First-principles data

At the HSE06+D3(BJ) level, HfSn3SSe7 (space group P3m1) (+2.4% biaxial strain in the (0001) plane) shows a calculated band gap of 0.98 eV. According to PBEsol, LuGa$_{2}$Ge$_{2}$ (space group I4/mmm, tetragonal) has a calculated band gap of 0.00 eV. In experiments on unstrained ZnCd2Se3 (alloy, P63mc), the band gap is 1.99 eV (295 K, photoluminescence). According to r²SCAN, ZnCd$_{2}$Se$_{3}$ (space group P3m1, trigonal) (uniaxial [0001] strain of -2%) has a calculated band gap of 1.17 eV. At the MS2 level, MgHg$_{4}$Se$_{2}$Te$_{3}$ (space group R3m, rhombohedral) shows a calculated band gap of 0.00 eV. According to HSE06, AlBN$_{2}$ (space group Pmc2$_{1}$, orthorhombic) (+1% (001) biaxial strain) has a calculated band gap of 5.41 eV. At the HSE06 level, TaNi$_{5}$ (space group Cmmm, orthorhombic) (-0.75% (001) biaxial strain) shows a calculated band gap of 0.00 eV. At the optB86b-vdW level, Ta$_{2}$Pb (space group Cmcm, orthorhombic) shows a calculated band gap of 0.00 eV. At the optB86b-vdW level, Ca$_{2}$PdNiZn (space group Imm2, orthorhombic) (pressure: 20 GPa) shows a calculated band gap of 0.00 eV.